AgZn2GaS4 (space group I-42m, No. 121) by GW (G0W0@r2SCAN) -> computed band gap 2.93 eV
Na3B6O10Cl (space group P2_12_12_1, No. 19) by r2SCAN meta-GGA -> cell volume per atom 11.8 Å³/atom [measured: volume = 11.83 Å³/atom (296 K, diffraction)]